First-principles data

[r2SCAN] TaNbSi2As2 in P4mm, (101) surface, ending in half a plane of As over Si: work function = 4.82 eV
[r2SCAN] MoS2 in P63/mmc, As migration by the interstitial mechanism, bulk 2H, charge 0, unpaired electrons: 1 (remark: r2SCAN's barrier changed by -0.16 eV from the smaller supercell to the larger, so it may not be converged in the cell's size; By r2SCAN's final energies the form with 3 unpaired electrons is 0.04 eV lower, but its own barrier failed a test): migration barrier (within the (0 0 1) plane) = 0.08 eV
[r2SCAN+U] (MnxCa1−x)2SiO4 (x = 0.25) in Pnma, statistically disordered mixed crystal: formation energy = -3.18 eV per atom
[r2SCAN+rVV10] Zr2NbSe6 in C2/m: nearest neighbours (Nb–Se) = 2.61 Å, nearest neighbours (Zr–Se) = 2.68 Å
[r2SCAN+rVV10 with HSE06 band edges] tetragonal Ba3InSe4Br in I4/mcm, indium on the barium site (In_Ba), site 8h at 0.15 0.65 0 (remark: further charges may be stable): transition level above valence band (+1/-1) = 0.98 eV, transition level below conduction band (+1/-1) = 2.17 eV
[HSE06] monoclinic InGaZnO4 in P2/m, zinc vacancy defect (Vac_Zn), an ordered alloy (remark: shallow levels aren't counted): lowest stable charge = -2 e
[PBE0] beta-Ga2O3 in C2/m, oxygen–gallium divacancy (Vac_O–Vac_Ga) (remark: v_Ga–v_O can rearrange into a lower defect; at or just beyond a band edge in HSE06): transition level above valence band (-1/-3) = 4.56 eV, transition level below conduction band (-1/-3) = 0.34 eV
[r2SCAN] tetragonal Cu2PSe4(001) in I-42m, terminated by half a layer of P over 2 Se: work function = 5.41 eV
[r2SCAN with HSE06 band edges] 3C-SiC in F-43m, Cr on Si's site: zero phonon line (electron capture at charge +1) = 1.64 eV, relaxation energy (electron capture at charge +1) = 0.34 eV, mean phonon energy (electron capture at charge +1) = 93 meV, lower bound on the Huang Rhys factor (electron capture at charge +1) = 3.7, classical barrier to nonradiative capture (electron capture at charge +1) = 1.23 eV, emission peak if radiative (electron capture at charge +1) = 1.30 eV
[r2SCAN] NiAs-type PtSb(10-11) in P63/mmc, terminated by Sb over Pt: work function = 4.65 eV
[r2SCAN+rVV10 with HSE06 band edges] tetragonal AgMg2AlTe4 in I-42m, silver vacancy defect (Vac_Ag) (remark: further charges may be stable): emission width at 300 K (electron capture at charge 0) = 0.35 eV
[r2SCAN] monoclinic LaSc3(BO3)4(11-1) in C2/c, terminated by 3 O over ScO: filled surface states above valence top = 0.48 eV, empty surface states below conduction bottom = 0.11 eV, tensile surface stress averaged over directions = 1.3 N/m
[HSE06] zinc-blende GaSb in F-43m, Be on Ga's site next to a vacancy of Ga (remark: at or just beyond a band edge in HSE06): transition level above valence band (-3/-4) = 0.76 eV, transition level below conduction band (-3/-4) = 0.00 eV
[r2SCAN] triclinic GaV2O5(010) in P-1, terminated by 2 O over 2 O and GaVO2, from the bulk band edges: ionization energy = 5.02 eV
[r2SCAN] orthorhombic MnPt3O6 in Cmmm: calculated band gap = 0.51 eV
[r2SCAN with HSE06 band edges] monoclinic Na4Pt3TiO8 in C2/m, fluorine substitutional on oxygen (F_O), site 8j at 0.04 0.26 0.32, in the growth that favours it most: formation energy with Fermi level in mid gap = 1.51 eV
[r2SCAN with HSE06 band edges] ZnO in F-43m, Mg on Zn's site, in the growth that favours it most: formation energy with Fermi level at valence band top (charge 0) = 0.14 eV
[r2SCAN] Mo3S3Se in R-3, random alloy: formation energy = -0.74 eV per atom
[r2SCAN+U] rhombohedral MgMn(CO3)2(10-14) in R-3, terminated by O over O and MgMnC2O2, from the bulk band edges: ionization energy = 6.46 eV
[r2SCAN+rVV10 with HSE06 band edges] monoclinic Ag2CdGeTeSe3 in Cm, nitrogen substitutional on tellurium (N_Te): transition level above valence band (0/-1) = 0.03 eV, transition level below conduction band (0/-1) = 0.66 eV
[r2SCAN+rVV10] rhombohedral SrZrAs2(10-14) in R-3m, terminated by As over SrZr: tensile surface stress averaged over directions = 1.0 N/m
[r2SCAN] Bi3In5S12 in C2/m, (20-1) surface, ending in half a plane of In over 2 S: outer atoms move out from slab middle (In) = -0.49 Å
[r2SCAN] SnVO2 in R-3m, (01-12) surface, ending in O over SnV: moment within spheres of topmost atoms (V) = 1.42 μB
[r2SCAN] orthorhombic Y4Mg2C(110) in Cmmm, terminated by Y over YC and, on the other side, terminated by Mg over Y: mean surface energy = 1.14 J/m², mean tensile surface stress averaged over directions = 0.7 N/m
[r2SCAN] orthorhombic LaPtSi2(010) in Cmcm, terminated by La over Si and, on the other side, terminated by Pt over 2 Si: mean surface energy = 1.71 J/m², mean tensile surface stress averaged over directions = 1.9 N/m
[r2SCAN] orthorhombic CaLaPdAu(100) in Amm2, terminated by half a layer of CaPd over LaAu: outer atoms move out from slab middle (Ca) = -0.11 Å, outer atoms move out from slab middle (Pd) = -0.30 Å
[r2SCAN] K2NiF4-type Ca2SiO4 in I4/mmm, neutral O vacancy, site 4c at 0 0.5 0, O-rich: unrelaxed formation energy = 6.51 eV, change of net moment = 0.0 μB
[r2SCAN+rVV10] Ba2ZnS3 in Pnma: volume = 26.4 Å³ per atom; vs lab value: volume 26.74 Å³/atom (diffraction)
[r2SCAN with HSE06 band edges] c-BN, nitrogen vacancy defect (Vac_N), in the growth that favours it most (remark: further charges may be stable): formation energy with Fermi level in mid gap = 3.65 eV
[r2SCAN] monoclinic AgSnO(AsO4) in C2/c, (11-1) surface plane, terminated by O over Sn, from the bulk band edges: ionization energy = 6.26 eV
[r2SCAN with HSE06 band edges] monoclinic Na2CaZrSi2O7F2 in P21/c, aluminum substitutional on zirconium (Al_Zr) (remark: further charges may be stable): unpaired electrons (charge 0) = 1, unpaired electrons (charge -1) = 0.00
[r2SCAN] tetragonal Sc6MgIn(101) in P4/mmm, terminated by 2 Sc over ScIn: work function = 2.86 eV